tetragonal CrHf4N5 (#87) | PBE | density of states within about 0.2 eV of the Fermi level: 0.376 states/eV per atom | spin polarisation near the Fermi level: 20.39 % | largest spin moment on one atom: 2.952 μB
tetragonal ordered Sn0.75Si0.25 (#115) | r²SCAN | formation energy: 0.11 eV/atom
quartz (SiO2) (#154), +2% biaxial strain in the (0001) plane | Tersoff (force field) | volume: 14.0 Å³/atom; vs measured: unstrained SiO2 (P3221): volume = 12.56 Å³/atom (diffraction)
calcite-type ZnCO3, -2.4% uniaxial strain along [0001] | PBEsol (remark: without LO-TO splitting) | highest zone-center phonon frequency: 1410 cm-1; vs measured: unstrained ZnCO3 (R-3c): highest zone-centre phonon = 1408 cm⁻¹ (powder, Raman)